Lattice constant a: calculated and measured

KPtF6 (R-3). Calculations give 7.344 Å with r2SCAN. Experiment gives 7.45 Å (powder XRD) and 7.41 Å (single crystal, 100 K, single-crystal X-ray diffraction).

HgB2C8N8 (P-3m1). Calculations give 7.831 Å with HSE06+D3, 7.819 Å with r²SCAN+D3(BJ) and 7.842 Å with rev-vdW-DF2. Experiment gives 7.817 Å.

TbGa6 (P4/nbm). Calculations give 5.847 Å with PBEsol. Measurements give 5.924 Å (Ga6Pu type).

1T-HfTe2. Calculations give 3.877 Å with AM05, 4.003 Å with r2SCAN, 3.877 Å with PBEsol, 3.977 Å with r²SCAN+D3, 3.976 Å with PBE, 4.002 Å with PBE0, 3.902 Å with MS2 and 3.836 Å with LDA. Measurements give 3.951 Å, 3.95 Å (hexagonal) and 3.949 Å (octahedral coordination).

hexagonal Laves phase Mn2Co3Ge (P63/mmc). Calculations give 4.788 Å with PBE and 4.769 Å with r2SCAN. In the lab it is 4.803 Å (λ1, MgZn2 type).

crystalline borazine (BNH2). Calculations give 5.25 Å with r²SCAN+D3(BJ). Measurements give 5.463 Å (tetragonal, 160 K), 5.463 Å (diffraction) and 5.428 Å (tetragonal, 115 K).

YCo5 (P6/mmm). Calculations give 4.912 Å with PBE and 4.829 Å with PBEsol. Measurements give 4.935 Å.

face-centered cubic Ir. Calculations give 3.885 Å with B3LYP, 3.914 Å with rVV10, 3.852 Å with r2SCAN, 3.811 Å with LDA, 3.84 Å with PBE+D3, 3.872 Å with PBE, 3.825 Å with HSE06 and 3.819 Å with AM05. Measurements give 3.839 Å (fcc, synthetic).

CaGeF6 (Fm-3m). Calculations give 8.082 Å with r2SCAN and 8.108 Å with HSE06. In the lab it is 7.96 Å (ordered ReO3 type, high-temperature form, at or above 390 K).

TiMnO3-II. Calculations give 5.181 Å with PBE, 5.103 Å with PBEsol and 5.176 Å with r2SCAN. Measurements give 5.205 Å (II, 298 K) and 5.205 Å (LiNbO3 structure (MnTiO3 II)).

hexagonal Ge2Sb2Te5 (P-3m1). Calculations give 4.276 Å with rev-vdW-DF2, 4.216 Å with r²SCAN+rVV10 and 4.351 Å with rVV10. In the lab it is 4.2 Å (stable trigonal, electron diffraction) and 4.225 Å (hexagonal).

NpAsS (P4/nmm). Calculations give 3.797 Å with PBEsol. In the lab it is 3.883 Å (ZrSiS type).